Simulation summary

Within DFT-PBEsol, CoCu5Pd3 (Imm2) is found to have an average volume per atom of 12.5 A^3/atom. Within DFT-HSE06, the (110) surface of Mg4Sc3Ag (P4/mmm) (7.4 Å film) is found to have an electronic density of states near the Fermi level (within about 0.2 eV) of 0.805 states/eV per atom. Within SOGGA, a 2D sheet of HfSnPtSe6 (R3) (2 layers) is found to have an electron effective mass m* of 1.08 m_0. Within DFT-PBEsol, the (110) surface of Ti2MoAu (Fm-3m) (4.5 Å film) is found to have a work function φ of 4.45 eV. Within DFT-r2SCAN, chlorine incorporated on the oxygen sublattice (ClO) (next to 2 Ru) in K2NiF4-type distrontium ruthenate (25% Cl) is found to have an electronic density of states near the Fermi level (within about 0.4 eV) of 0.421 states/eV per atom. Antimony incorporated on the sulfur sublattice (SbS) (site 3 of 3) in a sheet of ordered PtS1.5Se0.5 (1 in 18) was studied in r2SCAN+D3(BJ), where its substitutional energy equals 1.42 eV. Within PET-OMat-S (machine-learned potential), Mg6Y2Zr (P6/mmm) (remark: without LO-TO splitting) is found to have a highest phonon wavenumber at q = 0 (without LO–TO splitting) of 281 cm-1. The (100) surface of Li2TlAsS4 (I-42m) (13.2 Å film) was studied in PET-MAD-S 1.6 (machine-learned potential), where its surface formation energy equals 0.26 J m⁻². The (010) surface of CoCu2Al4 (Cm) (6.9 Å film) was studied in MACE-MPA-0 (machine-learned potential), where its surface formation energy equals 1.50 J m⁻². Within DFT-r2SCAN, In substituting for Zn in Rb4CdZnSn2 (C2/m) (1 in 4) is found to have a substitutional energy of 0.00 eV. Ti3InAl4N8 (P3m1) was studied in mBEEF, where its magnetic moment equals 0.19 μB per atom. Within r2SCAN+rVV10, Sn2PtSe6 (C2/m) is found to have a lattice parameter a of 13.71 Å, a b-axis length of 3.794 Å and a c of 8.802 Å. Within HISS, the (110) surface of AuAgIn (I4mm) (11.2 Å film) is found to have an electronic density of states near the Fermi level (within about 0.2 eV) of 0.198 states/eV per atom. A neutral native iridium interstitial (Ir_{i}) in IrAl5 (I4/mcm) (48-atom cell, Al-rich) was studied in optB88-vdW (remark: doubtful: it includes the strain energy of another functional's geometry), where its defect formation enthalpy ΔH_f equals 1.81 eV. The (0001) surface of NpBr3 (neptunium tribromide) (P6_3/m) (8.7 Å film) was studied in LDA+U (remark: doubtful: it includes the strain energy of another functional's geometry), where its surface formation energy equals 0.47 J m⁻². Within r2SCAN+rVV10, neutral nitrogen in an interstitial position (N_{i}) in Ta3WS7Se (Cm) (36-atom cell) is found to have an electronic density of states near the Fermi level (within about 0.4 eV) of 0.411 states/eV per atom. Within DFT-PBEsol, the (11-20) surface of Ru2CoNi3 (P3m1) (7.8 Å film) is found to have a work function φ of 4.56 eV. Within DFT-PBEsol, PdPtCu5 (Cm) is found to have an average volume per atom of 12.5 A^3/atom. ZrNi4In (F-43m) was studied in DFT (LDA), where its electronic density of states near the Fermi level (within about 0.4 eV) equals 0.848 states/eV per atom. Within DFT-HSE06, ErCuAl (P-62m) is found to have a calculated energy gap of 0.00 eV. Within OFR2, Cs2Ga2As2O (C2/m) is found to have an average volume per atom of 25.9 A^3/atom. Within mBEEF, HfVTa4Si4 (P4/m) is found to have an average volume per atom of 15.2 A^3/atom. Experimentally, undoped H4MnAs3NS6 (R3) has a band gap of 2.08 eV (optical absorption edge). Within PBE0, C substituting for N in H4MnAs3NS6 (R3) (1 in 4) (remark: doubtful: the k-mesh, or the interpolation on it, may be too coarse) is found to have a calculated width of the largest electronic gap close to E_F of 2.324 eV. Within DFT-HSE06, lithium incorporated on the titanium sublattice (LiTi) in Ti4Co7Ge6 (Im-3m) (1 in 8) is found to have a substitutional energy of 0.68 eV.